EAM (force field) gives W3Mo in P2/m (-0.75% uniaxial strain along [100]) a strain energy of 1.083 meV atom⁻¹ and an applied uniaxial stress (σ > 0 for tension) of -2.946 GPa. PBE predicts that a two-dimensional crystal of ordered GeS0.5Se1.5 (remark: doubtful) has an electron work function of 5.46 eV. r2SCAN gives Ta2V2Ni2O9 in P-3c1, No. 165 a largest on-site spin moment of 2.480 μ_B. PBE predicts that Hf2Si2PCl in P4mm, No. 99 has a lowest zone-center optical phonon frequency (negative if imaginary) of 91.49 cm^-1. PET-MAD-S 1.6 (machine-learned potential) gives antiperovskite InSc3C an incompressibility of 98 GPa. LAK predicts that Mo3W4 in Fmmm, No. 69 (-0.5% biaxial strain in the (001) plane) has a N(E) within ~0.2 eV of EF of 0.441 states/eV per atom, a strain energy of 1.453 meV atom⁻¹ and an average in-plane stress (tensile positive) of -2.576 GPa. LDA (VWN) gives CuLiS in P63/mmc, No. 194 a computed minimum direct band gap of 0.709 eV. r²SCAN+D3(BJ) predicts that Al2NP in P3m1, No. 156 has a cell volume per atom of 13.6 Å³ per atom. AM05 gives Mn2Ba2Sb2O in P63/mmc, No. 194 (+2% biaxial strain in the (0001) plane, other dimensions held) a magnetic moment per atom of 1.38 μB/atom. r2SCAN predicts that 15R-silicon carbide in R3m, No. 160 has a lowest zone-center optical phonon frequency (negative if imaginary) of 170.5 cm^-1, an average ε∞ of 6.612, an isotropically averaged refractive index n(λ → ∞) of 2.571 and an optical birefringence (extraordinary minus ordinary) of 0.043. Experiment gives SiC (R3m) an electronic permittivity of 6.52 (15R, in the basal plane, 300 K) and a refractive index of 2.69 (15R, at 589.5 nm, along c, 300 K). Experiment gives SiC (15-layer polytype, R3m) a size of the birefringence of 0.0474 (doped, at 584 nm, interference fringes in a prism). PBE gives ZrW5N6 in P-31m (+1% uniaxial strain along [1-100]) an average transverse strain of -0.287 %. r2SCAN gives AlGa6P3As4 in R3m, No. 160 (+3% uniaxial strain along [11-20], other dimensions held) a computed minimum direct band gap of 1.067 eV.